DFT results

Calculations on alpha-anhydrous cadmium sulfate with DFT (PBE) yield a lattice constant a of 6.570 Å, a lattice constant b of 4.871 Å and a lattice constant c of 4.899 Å. Experimentally, it has a = 6.558, b = 4.698, c = 4.719 Å (diffraction, on the paper's own axes). With revPBE, we obtain for chromium germanium carbide MAX phase a bulk modulus of 170 GPa. Experiment gives it a bulk modulus of 169 GPa (anvil cell compression). With revPBE, we obtain for EuIr2Si2 (space group I4/mmm) a volume of 18 Å³/atom. As measured, EuIr2Si2 (I4/mmm) has a volume of 16.78 Å³/atom (diffraction). Calculations on ZrSiO4 (space group I41/amd) with r2SCAN+rVV10 yield an elastic constant C33 of 484 GPa, an elastic constant C44 of 111 GPa and an elastic constant C66 of 48.3 GPa. In the lab, it shows a C33 of 500.4 GPa (zircon, 293 K, resonant ultrasound spectroscopy), a C44 of 113.5 GPa (zircon, 293 K, resonant ultrasound spectroscopy) and a C66 of 49 GPa (single crystal, 295 K, adiabatic). Calculations on orthorhombic caesium lead bromide (r2SCAN+rVV10 optimized structure) with G0W0@HSE06 yield a theoretical band gap of 3.8 eV. With vdW-DF2, we obtain for CsCl-type titanium nickelide a volume of 14 Å³/atom. When TiNi (P21/m) is measured, the volume is 13.73 Å³/atom (diffraction). With B3LYP, we obtain for orthorhombic RbPSe6 (space group Pca21) (remark: it relaxed far from the starting structure) a lattice constant a of 12.573 Å, a lattice constant b of 7.451 Å and a lattice constant c of 12.741 Å. When RbPSe6 (Pca21) is measured, a = 11.776, b = 6.858, c = 11.46 Å (293 K, diffraction, on the paper's own axes). Calculations on cubic BAs (space group F-43m) with r2SCAN+D3 yield a theoretical least direct gap of 3.45 eV. In experiments on it, the smallest direct gap is 4.12 eV (298 K, ellipsometry). With B3LYP, we obtain for Bi2MnTe4 (space group R-3m) (remark: it relaxed far from the starting structure; in its own antiferromagnetic order) a magnetic moment of 0.0 μB/atom. With vdW-DF2, we obtain for tetragonal UB4 (uranium tetraboride) (space group P4/mbm) a spin moment of U of 1.61 μB. Calculations on monoclinic FeTe2O5Br (space group P21/c) with HSEsol yield a spin moment of Fe of 3.94 μB. Experiment gives it an ordered moment of 4.02 μB (single crystal, for Fe, amplitude of incommensurate modulated moment, combined 1.8 K and 5 K data, neutron diffraction). Calculations on Rb3Sb2Br9 (space group P-3m1) with hybrid DFT (HSE06) yield a formation energy of -1.2 eV/atom. Calculations on orthorhombic KV2O4(IO3)3 (space group Ima2) with DFT (PBEsol) yield a formation energy of -1.3 eV/atom. With HSE06+D3, we obtain for Zn2In2S5 (space group R3m) a lattice constant a of 3.848 Å and a lattice constant c of 44.845 Å. In the lab, it shows a = 3.85, c = 46.27 Å (IIIa, 300 K). Calculations on rock salt strontium monoselenide (space group Fm-3m) with r2SCAN+rVV10 yield a formation energy of -2.4 eV/atom. In experiments on SrSe (Fm-3m), the formation enthalpy is -385.8 kJ/mol (298 K). Calculations on tetragonal HgCl (mercury monochloride) (space group I4/mmm) with r2SCAN+rVV10 (remark: without LO-TO splitting) yield a highest zone-center phonon of 266 cm-1. Measurements on it find a highest zone-centre phonon of 275 cm⁻¹ (Raman scattering). Calculations on β-manganous sulfide (space group F-43m) with PBE+U yield a TO phonon at Γ of 268 cm⁻¹. Calculations on monoclinic KB3O5 (potassium triborate) (space group P21/c) with DFT (PBE) yield a formation energy of -2.4 eV/atom. When K2B6O10 (phase not stated) is measured, the formation enthalpy is -1107.4 kcal/mol, or -2.6679 eV/atom (polycrystal, 298 K, solution calorimetry). Calculations on tetragonal CeCu2Si2 (space group I4/mmm) with DFT (LDA) yield an elastic constant C33 of 222 GPa, an elastic constant C44 of 97.1 GPa and an elastic constant C66 of 76.4 GPa. With r2SCAN0, we obtain for hexagonal GdRu2 (space group P63/mmc) a spin moment of Gd of 7.36 μB and a spin moment of Ru of 1.27 μB. Calculations on yttrium iron garnet (Y3Fe5O12) with r2SCAN, with HSE06's ε∞ yield a static dielectric constant of 18. In the lab, it shows a static permittivity of 16 (garnet, ceramic, at X-band). Calculations on Ta2NiS5 (space group Cmcm) (on the r2SCAN+rVV10 structure) with TASK yield a theoretical band gap of 0.1 eV. Experiment gives it a band gap of 0.3 eV (single crystal, 15 K, electronic Raman scattering). With RPBE, we obtain for rock salt europous oxide a magnetic moment of 3.5 μB/atom. Measurements on it find a saturation moment per atom of 3.5 μB (rock salt, low-temperature limit). Calculations on orthorhombic CrOCl (chromium(III) oxide chloride) (space group Pmmn) with DFT (r2SCAN) yield a formation energy of -2.0 eV/atom. In experiments on it, the formation enthalpy is -139 kcal/mol.